| Compound | Space group | Theory | Result | observed |
|---|---|---|---|---|
| Nb2NiRh | I4/mmm | r²SCAN | permittivity at 633 nm (ε1) -14; permittivity at 633 nm (ε2) 32 | - |
| monoclinic K₂Cd₃Cl₈ | C2/m | r2SCAN+rVV10 | mean Bader charge (K) 0.87 e; mean Bader charge (Cd) 1.23 e; mean Bader charge (Cl) -0.68 e | - |
| cubic CaAu₄Sb | F-43m | r²SCAN | nearest neighbours (Au–Au) 2.80 Å; nearest neighbours (Au–Sb) 3.29 Å; nearest neighbours (Ca–Au) 3.29 Å | - |
| orthorhombic YAgSnS₃ | Pnma | r2SCAN+SOC | valence spin splitting 0.00 meV; valence spin splitting coefficient α 0.00 eV Å; conduction spin splitting 0.00 meV; conduction spin splitting coefficient α 0.00 eV Å | - |
| orthorhombic LiZrPt | Cmcm | r²SCAN | permittivity at 633 nm (ε1) -2.9; permittivity at 633 nm (ε2) 14 | - |
| tetragonal CsSrP | P4/nmm | r2SCAN+rVV10 | electron density of states mass 0.56 m_e; effective density of conduction states at 300 K 1.1e+19 per cm³; distance to the next conduction band 0.06 eV; hole mass 1.1 m_e; hole density of states mass 2.4 m_e; effective density of valence states at 300 K 9.2e+19 per cm³ | - |
| Sc3CoRu2Sn3 | P-62m | r²SCAN | resistivity times mean free path along worst axis 25.2 ×10⁻¹⁶ Ω m²; spin polarisation of current 23 % | - |
| orthorhombic K₃PdHS₂O₆Cl₂ | Cmc2₁ | r²SCAN | electron density of states mass 1.7 m_e; effective density of conduction states at 300 K 5.4e+19 per cm³; distance to the next conduction band 0.21 eV; hole mass 17 m_e; hole density of states mass 12 m_e; effective density of valence states at 300 K 1.1e+21 per cm³ | - |
| Zr4Sb2AsP | P-3m1 | r²SCAN | nearest neighbours (Zr–P) 2.62 Å; nearest neighbours (Zr–As) 2.68 Å; nearest neighbours (Zr–Sb) 2.95 Å | - |
| tetragonal Ba₂Au₄ZnGe₃ | P-4m2 | r²SCAN | width of hyperbolic range 0.00 eV; mean interband ε2 from 800 to 2500 nm 28 | - |
| triclinic SrV(BO₃)₂ | P-1 | r2SCAN+U | elastic constant (C11) 284 GPa; elastic constant (C12) 72.5 GPa; elastic constant (C13) 86.7 GPa; elastic constant (C22) 283 GPa; elastic constant (C23) 81.4 GPa; elastic constant (C33) 118 GPa | - |
| tetragonal BaYCuCoO₅ | P4/nmm | r2SCAN+U | nearest neighbours (Co–O) 1.79 Å; nearest neighbours (Cu–O) 1.97 Å; nearest neighbours (Y–O) 2.40 Å; nearest neighbours (Ba–O) 2.75 Å | - |
| Pb5SnSe6 | C2/m | r2SCAN+rVV10 shifted to the HSE06 gap | refractive index at long wavelengths 4.37; electronic permittivity 19.1; refractive index at 589 nm 5.40; birefringence at long wavelengths 0.003; birefringence at 589 nm 0.179; onset of direct absorption at 1 per μm 0.64 eV | - |
| MnHfTiO6 | P42nm | HSE06 | calculated least direct gap 2.48 eV; calculated band gap with spin-orbit coupling 2.48 eV | - |
| orthorhombic KCaBr₂Cl | Cmcm | r2SCAN+rVV10 | volume 29.8 Å³ per atom | - |
| Ca2AgSi3 | Fmmm | r²SCAN | volume 21.5 Å³ per atom | volume 21.55 Å³/atom (diffraction) |